Relaxed structures from a DFT study of interstitial Ta in InP (F-43m)

They can include metastable forms and reference structures, such as a clean host or a free molecule. Learned potentials proposed many of the starting structures, and made any amorphous part.

A periodic cell (In27P27Ta, charge -1), relaxed in DD-RSH-CAM with forces of up to 0.17 eV/Å left:
55
Lattice="-8.8286 0 8.8286 0 8.8286 8.8286 -8.8286 8.8286 0" pbc="T T T"
In -3.119 3.137 0.1
In -0.457 0.428 0.462
In -3.089 0.166 3.077
In -0.108 3.136 3.109
P -4.424 4.422 4.42
P -7.364 7.347 4.399
P -10.332 10.361 4.519
In -5.89 5.884 5.887
In -8.822 8.817 5.882
In -3.003 2.989 5.99
P -10.299 7.313 7.318
P -13.317 10.201 7.302
P -7.316 10.292 7.314
P -10.207 13.297 7.306
P -7.357 4.392 7.365
P -4.399 7.345 7.362
In -8.82 5.886 8.827
In -11.826 8.787 8.794
In -5.884 8.816 8.818
In -14.765 11.66 8.792
In -8.803 11.795 8.799
In -11.671 14.739 8.783
P -13.087 13.067 10.1
P -13.324 7.284 10.201
P -10.203 10.176 10.219
P -7.315 13.302 10.206
P -10.352 4.513 10.346
P -7.307 7.312 10.306
P -4.523 10.365 10.327
P -16.257 10.495 10.511
P -10.525 16.225 10.518
In -14.5 14.574 11.454
In -14.76 8.777 11.666
In -11.681 11.659 11.688
In -8.793 14.742 11.671
In -11.822 6.006 11.82
In -8.783 8.781 11.838
In -6 11.821 11.824
P -13.098 10.08 13.109
P -10.095 13.068 13.101
P -15.878 13.175 13.148
P -13.146 15.97 13.153
P -10.199 7.275 13.327
P -7.287 10.2 13.324
Ta -14.547 14.567 14.543
In -11.453 14.577 14.513
In -14.553 11.47 14.557
In -11.658 8.774 14.764
In -8.783 11.658 14.773
In -17.366 14.947 14.995
In -14.97 17.368 14.984
P -13.159 13.191 15.882
P -10.507 10.496 16.264
P -16.72 16.716 16.714
In -14.998 14.958 17.369

A periodic cell (In27P27Ta, charge -3, net moment 2 μB), relaxed in DD-RSH-CAM with forces of up to 0.15 eV/Å left:
55
Lattice="-8.8286 0 8.8286 0 8.8286 8.8286 -8.8286 8.8286 0" pbc="T T T"
In -2.818 5.823 3.047
In -8.669 11.646 3.217
P -10.495 10.044 4.225
P -4.407 4.338 4.422
P -7.381 7.313 4.37
In -8.977 8.747 5.831
In -11.781 11.571 5.793
In -5.886 5.87 5.86
In -8.97 14.692 6.073
In -11.713 5.531 6.229
In -14.746 8.996 6.195
P -7.457 10.337 7.125
P -4.418 7.356 7.32
P -10.34 13.023 7.347
P -7.32 4.374 7.364
P -10.207 7.196 7.471
P -13.127 10.32 7.573
In -5.869 9.039 8.603
In -2.937 5.786 8.719
In -11.686 3.295 8.791
In -11.655 8.714 8.93
In -8.843 11.566 8.85
In -14.7 11.791 8.922
In -5.782 14.497 8.89
In -8.631 5.877 8.999
P -4.333 10.43 10.117
P -10.243 16.093 10.126
P -7.068 7.479 10.183
P -16.201 10.237 10.249
P -13.17 7.201 10.334
P -7.406 13.117 10.309
P -13.138 13.201 10.316
P -10.065 4.369 10.491
P -10.127 10.066 10.485
In -3.177 8.566 11.492
In -13.962 15.272 11.581
In -14.693 8.759 11.686
In -11.719 11.636 11.747
In -5.835 11.69 11.724
In -8.855 14.68 11.723
In -8.573 8.444 12.006
P -7.616 5.861 12.72
P -13.393 10.364 13.169
P -10.318 13.202 13.239
P -7.278 10.248 13.297
P -10.419 7.406 13.448
In -15.413 11.928 13.965
P -12.991 16.354 13.96
Ta -14.776 14.728 14.387
In -11.933 8.983 14.705
In -8.806 11.752 14.683
P -13.662 12.909 15.929
P -10.349 10.375 16.17
P -16.096 16.092 16.318
In -8.861 8.862 17.58

A periodic cell (In27P27Ta, charge -2, net moment 1 μB), relaxed in DD-RSH-CAM with forces of up to 0.11 eV/Å left:
55
Lattice="-8.8286 0 8.8286 0 8.8286 8.8286 -8.8286 8.8286 0" pbc="T T T"
In -5.772 5.691 0.115
In -2.82 5.811 3.034
In -8.627 11.676 3.246
P -10.479 10.048 4.218
P -4.402 4.342 4.424
P -7.378 7.317 4.393
In -8.982 8.752 5.833
In -11.777 11.566 5.774
In -5.879 5.87 5.865
In -3.087 8.972 5.894
In -0.178 5.928 6.095
In -14.719 8.964 6.118
In -11.731 5.577 6.194
P -7.463 10.34 7.133
P -4.406 7.345 7.328
P -10.33 13.025 7.322
P -7.306 4.368 7.368
P -10.234 7.213 7.468
P -13.125 10.277 7.527
In -5.871 9.029 8.58
In -11.76 14.592 8.715
In -11.678 3.202 8.848
In -8.83 11.6 8.848
In -11.665 8.72 8.944
In -14.703 11.749 8.897
In -8.668 5.844 8.97
P -7.136 7.493 10.143
P -4.371 10.391 10.146
P -10.229 16.052 10.128
P -16.187 10.227 10.262
P -7.402 13.13 10.325
P -13.15 13.178 10.313
P -13.169 7.23 10.368
P -10.073 4.348 10.487
P -10.152 10.112 10.463
In -5.186 6.454 11.435
In -3.116 8.583 11.454
In -14.692 8.771 11.725
In -5.842 11.702 11.743
In -11.727 11.645 11.787
In -8.847 14.674 11.762
In -8.613 8.517 11.962
P -7.605 5.914 12.738
P -13.386 10.366 13.212
P -7.29 10.254 13.295
P -10.315 13.197 13.26
P -10.415 7.42 13.413
P -13.054 16.25 13.729
In -15.371 11.947 14.042
Ta -14.827 14.737 14.437
In -8.802 11.75 14.707
P -13.565 12.937 16.04
P -10.326 10.35 16.189
P -16.071 16.096 16.316
In -8.845 8.847 17.615

A periodic cell (In27P27Ta, charge +3, net moment 2 μB), relaxed in DD-RSH-CAM with forces of up to 0.15 eV/Å left:
55
Lattice="-8.8286 0 8.8286 0 8.8286 8.8286 -8.8286 8.8286 0" pbc="T T T"
In -2.916 2.929 0.044
In -5.938 5.922 0.2
In -2.877 0.119 2.886
In -8.819 5.898 2.945
In -5.88 2.949 2.971
In -2.958 5.862 2.965
In -5.895 8.794 2.951
P -4.418 4.404 4.427
P -7.349 7.335 4.418
P -10.268 10.319 4.454
In -11.568 5.912 5.837
In -5.883 0.149 5.886
In -2.961 2.948 5.884
In -8.807 2.951 5.893
In -5.884 5.879 5.888
In -0.2 5.91 5.937
In -8.814 8.797 5.87
In -2.949 8.797 5.903
In -5.887 11.525 5.879
P -7.349 4.407 7.352
P -4.414 7.336 7.357
P -10.276 7.37 7.387
P -7.384 10.244 7.392
P -13.216 10.296 7.382
P -10.33 13.2 7.396
In -5.89 2.948 8.804
In -8.811 5.864 8.812
In -2.949 5.897 8.829
In -11.76 8.83 8.837
In -5.87 8.794 8.822
In -8.828 11.757 8.832
In -8.888 0.119 8.883
P -10.301 4.441 10.299
P -13.206 7.366 10.322
P -7.389 7.369 10.282
P -16.141 10.309 10.32
P -10.297 10.294 10.298
P -4.455 10.31 10.287
P -13.213 13.199 10.274
P -7.383 13.198 10.33
P -10.295 16.179 10.301
In -5.828 5.925 11.576
In -8.859 2.932 11.725
In -8.838 8.834 11.762
In -11.765 11.757 11.765
P -10.317 7.37 13.214
P -13.205 10.243 13.21
P -7.381 10.298 13.223
P -10.267 13.201 13.208
P -13.238 16.139 13.248
P -16.107 13.273 13.33
Ta -14.712 14.699 14.716
P -10.326 10.321 16.15
P -13.32 13.279 16.096
P -16.183 16.134 16.187

A periodic cell (In27P27Ta, charge +1, net moment 2 μB), relaxed in DD-RSH-CAM with forces of up to 0.24 eV/Å left:
55
Lattice="-8.8286 0 8.8286 0 8.8286 8.8286 -8.8286 8.8286 0" pbc="T T T"
In -0.091 0.116 0.141
In -2.952 2.95 0.06
In -6.021 6.025 0.102
In -5.921 8.817 2.941
In -3.018 0.069 2.962
In -5.917 2.994 2.964
In -0.056 3.026 3
In -8.841 5.909 2.957
In -2.98 5.911 2.968
P -4.431 4.43 4.436
P -7.375 7.364 4.43
P -10.333 10.318 4.443
In -11.624 5.929 5.79
In -5.885 11.534 5.792
In -5.92 0.133 5.939
In -8.831 2.943 5.919
In -2.97 2.965 5.905
In -5.903 5.901 5.899
In -8.854 8.83 5.882
In -2.911 8.798 5.915
In -0.076 5.903 5.959
P -7.366 4.423 7.37
P -10.303 7.368 7.367
P -4.418 7.356 7.367
P -13.235 10.327 7.404
P -7.379 10.272 7.357
P -10.312 13.228 7.387
In -5.912 2.958 8.846
In -8.844 5.886 8.829
In -2.936 5.906 8.83
In -11.779 8.824 8.84
In -5.897 8.821 8.822
In -8.799 11.79 8.829
P -10.337 4.458 10.318
P -13.259 7.382 10.318
P -7.38 7.367 10.287
P -10.276 10.292 10.283
P -4.485 10.334 10.303
P -13.195 13.21 10.272
P -7.387 13.279 10.32
P -16.199 10.377 10.384
P -10.36 16.201 10.364
In -5.862 5.865 11.632
In -8.828 8.833 11.777
In -11.751 11.751 11.76
P -10.283 7.345 13.239
P -13.178 10.204 13.187
P -7.381 10.326 13.233
P -10.266 13.209 13.215
P -16.054 13.274 13.283
P -13.33 16.15 13.28
Ta -14.657 14.598 14.988
P -13.194 13.139 16.001
P -10.334 10.328 16.211
P -16.319 16.339 16.189

A periodic cell (In27P27Ta, charge +2, net moment 3 μB), relaxed in DD-RSH-CAM with forces of up to 0.11 eV/Å left:
55
Lattice="-8.8286 0 8.8286 0 8.8286 8.8286 -8.8286 8.8286 0" pbc="T T T"
In -5.944 5.911 0.133
In -2.899 0.078 2.873
In -5.867 2.943 2.943
In -8.818 5.884 2.936
In -2.95 5.86 2.946
In -5.892 8.785 2.93
P -4.407 4.396 4.413
P -7.345 7.326 4.407
P -10.273 10.296 4.42
In -11.602 5.916 5.816
In -5.861 0.138 5.883
In -8.801 2.938 5.885
In -2.938 2.937 5.867
In -5.873 5.87 5.877
In -0.131 5.888 5.929
In -8.82 8.788 5.859
In -2.926 8.78 5.891
In -5.887 11.529 5.859
P -7.334 4.396 7.345
P -4.398 7.322 7.349
P -10.268 7.348 7.377
P -7.372 10.22 7.378
P -13.202 10.307 7.381
P -10.306 13.19 7.38
In -11.743 2.946 8.829
In -5.877 2.945 8.818
In -8.793 5.861 8.81
In -11.756 8.812 8.825
In -5.857 8.781 8.82
In -8.816 11.737 8.824
In -11.752 14.71 8.818
In -8.858 0.084 8.861
P -10.295 4.43 10.283
P -13.214 7.346 10.299
P -7.353 7.343 10.288
P -16.153 10.31 10.318
P -10.281 10.269 10.296
P -4.43 10.314 10.258
P -13.188 13.198 10.273
P -7.377 13.199 10.315
P -10.282 16.176 10.288
In -5.814 5.886 11.63
In -8.848 2.947 11.737
In -8.813 8.808 11.764
In -11.753 11.737 11.762
P -10.297 7.34 13.212
P -13.198 10.218 13.204
P -7.362 10.299 13.213
P -10.263 13.195 13.208
P -13.211 16.187 13.235
P -16.114 13.219 13.282
Ta -14.7 14.685 14.704
P -13.309 13.241 16.1
P -10.311 10.306 16.151
P -16.191 16.184 16.174
